DFT results

We ran HSE06@PBE on Mo4S5Te3 (Pm, No. 6) and found that its calculated bandgap energy is 0.67 eV.
When Re3S4TaTe4 (R3m, No. 160) is calculated with PBE, the calculated bandgap energy is 0.00 eV.
We ran LAK on vanadium-gallium (Cmmm, No. 65) and found that its calculated bandgap energy is 0.00 eV. Experimentally, V3Ga (phase not stated) has a band gap of 0 eV (a metal, no gap).
We ran PBE0@PBE on MoSe8W3 (Pmm2, No. 25) (biaxially strained by -1.5% in the (010) plane) and found that its calculated bandgap energy is 2.08 eV.
When MgSSeZn (P3m1, No. 156) (biaxially strained by +1% in the (0001) plane) is calculated with HSE06@PBE, the calculated bandgap energy is 2.57 eV.
We ran HSE06@PBE on zirconium orthogermanate (Cmmm, No. 65) (at 6 GPa) and found that its calculated bandgap energy is 3.36 eV.
When CrN3TaW (P-6, No. 174) is calculated with PBE, the calculated bandgap energy is 0.00 eV.
When Ga4AlAs5 (I-4) is calculated with PBEsol, the calculated bandgap energy is 0.73 eV. Experiment gives Al0.2Ga0.8As (alloy, F-43m) a band gap of 1.76 eV (film, low temperature, -400 mV bias, photocurrent onset).
We ran LAK on MoN2Ti (P4/mmm, No. 123) (in the TiNbN2 lattice) and found that its calculated bandgap energy is 0.00 eV.
When HfO8Ti2Zr (P422, No. 89) (-1.5% uniaxial strain parallel to [110]) is calculated with HSE06, the calculated bandgap energy is 4.59 eV.
When Ba3ZrTi2O9 (Amm2) (+1% biaxial strain in the (100) plane) is calculated with PBE, the calculated bandgap energy is 2.74 eV.
We ran LDA on wurtzite magnesium selenide (+5.4% shear, axes [0001] and [11-20]) and found that its calculated bandgap energy is 2.21 eV. In the lab, unstrained MgSe (zincblende, F-43m) shows a band gap of 4.0 eV.
We ran PBEsol on NbO5Ta (P2/m, No. 10) (-1.5% (010) biaxial strain, out-of-plane dimension fixed) and found that its calculated bandgap energy is 1.86 eV.
When BaNb2O6Sr (Fm-3m, No. 225) is calculated with PBEsol, the calculated bandgap energy is 0.00 eV.
We ran HSE06@PBE on GaP (R-3m) and found that its calculated bandgap energy is 1.43 eV. As measured, GaP (phase not stated) has a band gap of 2.34 eV (77 K, indirect).
We ran r²SCAN on rosiaite (lead metaantimonate) (at 3 GPa) and found that its calculated bandgap energy is 2.48 eV. As measured, PbSb2O6 (P-31m) has an optical gap of 3.54 eV (taking the edge as indirect, at an unstated temperature, by diffuse reflectance, on a powder).
We ran LDA on alpha-stannous selenide (Pnma, No. 62) and found that its calculated bandgap energy is 0.45 eV. Measurements on it find a band gap of 0.9 eV (approximate).
When BO4V (I-4, No. 82) is calculated with PBEsol, the calculated bandgap energy is 2.90 eV.
We ran HSE06 on zirconium(IV) selenide (P-3m1, No. 164) (+2% uniaxial strain parallel to [1-100]) (remark: doubtful: the step to a band edge, which was taken from another method's bands, may not hold here) and found that its calculated bandgap energy is 0.61 eV. In the lab, unstrained ZrSe2 (P-3m1) shows a band gap of 1.12 eV (single crystal, optical absorption).
When Al3GaN4 (Pm, No. 6) is calculated with SCAN, the calculated bandgap energy is 4.11 eV. Measurements on Al0.75Ga0.25N (alloy, wurtzite, P63mc) find a band gap of 5.25 eV (film, 300 K, deep-UV photoluminescence).
When RuRhCo2 (Cm) (-2% biaxial strain in the (010) plane) is calculated with PBEsol, the calculated bandgap energy is 0.00 eV.
We ran HSEsol on Cd6SSe3Te2 (P3m1, No. 156) and found that its calculated bandgap energy is 0.80 eV.
When a two-dimensional (2D) nanosheet of HfS2Se2Sn is calculated with RPBE, the calculated bandgap energy is 0.00 eV.
When CuAu-ordered AlAs2Ga (P-4m2, No. 115) is calculated with HSEsol, the calculated bandgap energy is 1.62 eV.
We ran HSE06@PBE on BGaN2 (P-62m, No. 189) and found that its calculated bandgap energy is 3.55 eV.
When HLaO2 (P21/m, No. 11) (-4.5% (001) biaxial strain, out-of-plane dimension fixed) is calculated with r²SCAN, the calculated bandgap energy is 4.62 eV.
We ran r²SCAN on AlGaIn2O6 (R3, No. 146) (at 8 GPa) and found that its calculated bandgap energy is 3.13 eV.
When AgMn2Zn (P4/mmm, No. 123) is calculated with PBE, the calculated bandgap energy is 0.00 eV.
We ran PBE0 on 2H-GeSi (+2.4% (10-10) biaxial strain, out-of-plane dimension fixed) and found that its calculated bandgap energy is 1.46 eV. Experimentally, Si0.5Ge0.5 (alloy, amorphous) has an optical gap of 1.43 eV (film, hydrogenated a-Si,Ge:H, about 50 at.% Ge, magnetron sputtered, Tauc plot).
When Ni3O6S (R3, No. 146) (in the Ni3SeO6 lattice) is calculated with HSEsol, the calculated bandgap energy is 2.94 eV.
When CNbOW (Pmma, No. 51) (in the NbWCN lattice) is calculated with PBE, the calculated bandgap energy is 0.00 eV.
When hafnium zirconate (R-3m, No. 166) is calculated with BLYP, the calculated bandgap energy is 3.55 eV.